DFT results

Within r2SCAN, monoclinic Ho4Pd10Ga21 [C2/m, #12] is found to have a formation energy of -0.66 eV per atom.

rhombohedral Sc2MnFe3 [R-3m, #166] was studied in r2SCAN, where its formation energy equals -0.08 eV per atom.

Within r2SCAN, Na2CaSi4 [R-3m] is found to have a formation energy of -0.18 eV per atom.

monoclinic Mn5Si [C2/m, #12] was studied in r2SCAN, where its formation energy equals -0.11 eV per atom.

monoclinic Sr2Pd2Sb [C2/c, #15] was studied in r2SCAN, where its formation energy equals -0.87 eV per atom.

monoclinic Te2O5 [P21, #4] was studied in r²SCAN+rVV10, where its formation energy equals -1.09 eV per atom.

Within r2SCAN, tetragonal GaAsO4 [I-4, #82] (no spin) is found to have a formation energy of -1.64 eV per atom. As measured, GaAsO4 (P3121) has a formation enthalpy of -240.6 kcal/mol (298 K).

tetragonal DyScSb [P4/nmm, #129] was studied in r²SCAN+rVV10, where its formation energy equals -1.02 eV per atom.

Within LDA, hexagonal Re2N [P63/mmc, #194] is found to have a formation energy of -0.24 eV per atom. In experiments on Re2N (phase not stated), the formation enthalpy is 1 kcal/mol (298 K).

monoclinic Pt11CuGe24 [P2/m, #10] was studied in r2SCAN, where its formation energy equals -0.28 eV per atom.

Within r2SCAN, TiNi3-type ThPd3 [P63/mmc] is found to have a formation energy of -0.95 eV per atom. Measurements on it find a formation enthalpy of -344 kJ/mol (give or take 0.033, by high-temperature direct synthesis calorimetry).

Within HSE06, CaGeO3 [P-1] is found to have a formation energy of -2.38 eV per atom. Measurements on it find a formation enthalpy of -1280 kJ/mol, or -2.66 eV/atom (298 K, thermochemical tables).

monoclinic Ca16OsSi7O32 [Cm, #8] was studied in r2SCAN, where its formation energy equals -3.17 eV per atom.

LaYO2(O2) [P21/m] was studied in r2SCAN, where its formation energy equals -3.11 eV per atom.

Within r²SCAN+rVV10, cubic La3PtCl3 [I4132, #214] is found to have a formation energy of -2.03 eV per atom.

cubic La3GaN [Pm-3m, #221] was studied in r2SCAN, where its formation energy equals -0.95 eV per atom.

B2 ScAl [Pm-3m, #221] was studied in r2SCAN, where its formation energy equals -0.47 eV per atom.

Within r2SCAN, monoclinic RuAsTe [P21/c, #14] is found to have a formation energy of -0.47 eV per atom.

Ag24OsP7Te32 [P1] was studied in r²SCAN+rVV10, where its formation energy equals 0.05 eV per atom.

Within r²SCAN+rVV10, rhombohedral KLi6TaO6 [R-3m, #166] is found to have a formation energy of -2.42 eV per atom.

Within r²SCANh, orthorhombic CaTiO3 [Pnma, #62] is found to have a formation energy of -3.47 eV per atom. As measured, it has a formation enthalpy of -1660.6 kJ/mol (298 K).

tetragonal CsWBr6 [I-4m2, #119] was studied in r2SCAN, where its formation energy equals -0.98 eV per atom.

Within r2SCAN, Ce2Pt3ZnSi4 [P-4m2] is found to have a formation energy of -1.05 eV per atom.

Within r²SCAN+rVV10, orthorhombic Cu3GeO4 [Pmn21, #31] is found to have a formation energy of -0.98 eV per atom.

Within r²SCAN+rVV10, monoclinic MnGe2Se4 [C2/m, #12] is found to have a formation energy of -0.44 eV per atom.

Within r2SCAN, monoclinic Y5ZrN6 [C2/m, #12] is found to have a formation energy of -1.98 eV per atom.

hexagonal Zr2TiAl3 [P63/mmc, #194] was studied in r2SCAN, where its formation energy equals -0.48 eV per atom.

monoclinic U2Re [C2/m, #12] (no spin) was studied in r2SCAN, where its formation energy equals -0.03 eV per atom.

orthorhombic CdAlSbSe [Pmn21, #31] was studied in r2SCAN, where its formation energy equals -0.54 eV per atom.

Within r2SCAN, BaNd2Mn2O7 [I4/mmm] is found to have a formation energy of -2.97 eV per atom.

Within r2SCAN, hexagonal LaIr3Ge2 [P6/mmm, #191] is found to have a formation energy of -0.72 eV per atom.

Within r2SCAN, Sc5Au2Sb [I4/mcm] is found to have a formation energy of -0.80 eV per atom.